Calculated properties

1. Ba3SrAg4Se6 in Cm: PET-OMat-S (machine-learned potential) cell volume per atom 29 A^3/atom
2. MgTlBiCl6 in P312, (11-20) plane strained biaxially by +1.2%: RS-DDH calculated bandgap 5.6 eV
3. skippenite (Bi2Se2Te) in R-3m, -0.75% biaxial strain in the (0001) plane: PET-OMat-S+D3(BJ) (machine-learned potential) cell volume per atom 30 A^3/atom [measured: unstrained Bi2Se2Te (R-3m): volume 29.43 Å³/atom (diffraction)]
4. Cu4Sn in I4/m, +1.6% biaxial strain in the (001) plane: optB88-vdW cell volume per atom 14 A^3/atom
5. CaSb2ZrO6 in R3: DFT (PBEsol) (remark: without LO-TO splitting) highest Γ-point phonon frequency 687 cm⁻¹
6. Ir4Cu3 in R3: HSE12 (remark: without LO-TO splitting) highest Γ-point phonon frequency 229 cm⁻¹
7. V3Sb in Pm-3n, in the V3Ge lattice: r2SCAN meta-GGA (remark: without LO-TO splitting) highest Γ-point phonon frequency 339 cm⁻¹
8. GeSi3 in R-3, +1% uniaxial strain parallel to [0001]: r2SCAN meta-GGA calculated bandgap 0.0 eV